First-principles data

cesium strontium bromide [Pnma]
functional: DFT-PBE
V/N: 42.4 Å3/atom

ordered AlP0.5As0.5 [R-3m], biaxial ε∥ = +1%, (0001) plane
functional: revPBE
density of states within about 0.2 eV of the Fermi energy: 0.361 states/eV per atom
average vF: 6.714 10⁵ m/s
E(ε) − E(0): 1.968 meV/atom
mean in-plane normal stress in the tension-positive convention: 1.427 GPa

ordered Sr0.5Ca0.5HfO3 [I-42m]
functional: optB88-vdW
remark: doubtful
hole effective mass (harmonic mean over directions): 0.874 m₀

magnesium zirconium trioxide [P4mm]
functional: SCAN
remark: doubtful
hole effective mass (harmonic mean over directions): 1.557 m₀

Sr2PtTeO6 [C2/m]
functional: GW (G₀W₀@PBE)
calculated minimum direct energy gap: 4.356 eV

Cr3TlB4 [Pmmm]
functional: PET-OMat-S (machine-learned potential)
remark: without LO-TO splitting
highest phonon wavenumber at q = 0 (without LO–TO splitting): 895 1/cm

rutile hafnium dioxide
functional: DFT-PBEsol
lowest Γ-point phonon frequency excluding acoustic modes (imaginary reported as negative): 96.33 1/cm
direction-averaged optical dielectric constant: 4.724
measured: HfO2 (phase not stated): electronic permittivity = 4 (from refractive index squared)

Cd4P2Se [P-6m2]
functional: PET-OMAD-S (machine-learned potential)
bulk elastic modulus: 46 GPa

CuInSn2P4 [I-4]
functional: PBE+rVV10L
remark: doubtful: the gap is so narrow that the bands may be inverted
hole effective mass (harmonic mean over directions): 0.067 m₀

Hf2SnSiO8 [I-4m2], +2% biaxial strain in the (001) plane
functional: PBE0@PBE
calculated bandgap energy: 6.04 eV

ordered Hf0.5Ti0.5Ge0.5Si1.5 [C2], biaxial ε∥ = -1.2%, (001) plane
functional: DFT-PBEsol
density of states within about 0.2 eV of the Fermi energy: 0.346 states/eV per atom

β-manganese(IV) oxide [P42/mnm], under +4.5% shear between [100] and [001]
functional: DFT-PBEsol
mean NN distance: 1.854 angstrom
smallest first-neighbour distance of manganese: 1.854 angstrom
longest Mn bond length in the first coordination shell: 1.881 angstrom

LiCd [R-3m]
functional: DFT-PBEsol
calculated density: 5.293 g/cm^3
mean NN distance: 2.959 angstrom
cell length a: 3.003 angstrom
c lattice constant: 14.39 angstrom
average Li-site bond length (6 nearest neighbors): 2.959 angstrom

YAlSc8Ga2N12 [C2/m]
functional: PET-OMat-S (machine-learned potential)
bulk elastic modulus: 189 GPa

ordered Si0.125Ge0.875 [Pmm2], biaxial ε∥ = -1%, (100) plane
functional: DFT-PBE
longest Ge bond length in the first coordination shell: 2.482 angstrom
strain along the (100) plane normal: 0.293 %

La2Y3LuO9 [Cm], biaxial ε∥ = -1%, (100) plane
functional: DFT-PBE
remark: doubtful
hole effective mass (harmonic mean over directions): 5.497 m₀

hexagonal WO3 [P6/mmm]
functional: GW (G₀W₀@PBE)
calculated bandgap energy: 1.06 eV
measured: WO3 (P6/mmm): band gap = 2.81 eV (nanostructure, UV-vis diffuse reflectance)

Mn2FeTe3 [R32], -1.5% biaxial strain in the (0001) plane
functional: DFT (LDA)
density of states within about 0.4 eV of the Fermi energy: 1.154 states/eV per atom
spin polarization near EF: -43.83 %
largest on-site spin moment: 3.413 μB

ilmenite sodium metaantimonate [R-3]
functional: DFT-PBE
lowest Γ-point phonon frequency excluding acoustic modes (imaginary reported as negative): 147.1 1/cm
direction-averaged optical dielectric constant: 3.307
long-wavelength refractive index n∞ averaged over polarisation directions: 1.818
linear birefringence (e-ray index minus o-ray index): -0.240
measured: refractive index = 1.75 (powder, commercial grade, about 95% pure), size of the birefringence = 0.21 (at 589 nm, optically negative, rotary compensator)

CdHg4ZnTe6 [Cm]
functional: rVV10
remark: doubtful: it includes the strain energy of another functional's geometry
E_form: -0.14 eV/atom

α2-trititanium aluminide, under +1.2% shear between [0001] and [1-100]
functional: MEAM (force field)
remark: without LO-TO splitting
highest phonon wavenumber at q = 0 (without LO–TO splitting): 364 1/cm

Cr3BGe [I4/mcm]
functional: DFT-PBE
calculated band gap on the k-point mesh, which may exceed the true gap (0 if below 0.1 eV): 0.00 eV

PbIrPAs [P3m1], biaxial ε∥ = -1%, (0001) plane
functional: DFT-r2SCAN
density of states within about 0.2 eV of the Fermi energy: 0.393 states/eV per atom
average vF: 6.940 10⁵ m/s
E(ε) − E(0): 2.872 meV/atom
mean in-plane normal stress in the tension-positive convention: -1.746 GPa

ordered PbS0.2Te0.8 [I4/mmm], biaxial ε∥ = -1.5%, (001) plane
functional: PET-OMat-S (machine-learned potential)
V/N: 33.0 Å3/atom